First-principles data

## In2AsSb in P-4m2, no. 115
DFT (PBE) results
volume: 25.9 Å³ per atom

## tungstic oxide in Cmcm, no. 63, -1% uniaxial strain along [100]
DFT (r2SCAN) results
volume: 14.0 Å³ per atom
observed: unstrained WO3 (P21/c): volume = 13.24 Å³/atom (diffraction)

## LaHfNO2 in Imma, no. 74
SevenNet-l3i5 (machine-learned potential) results
remark: without LO-TO splitting
top optical phonon: 777 cm⁻¹

## ReSSe in R3m
PBE+D3(BJ) results
bulk modulus: 55 GPa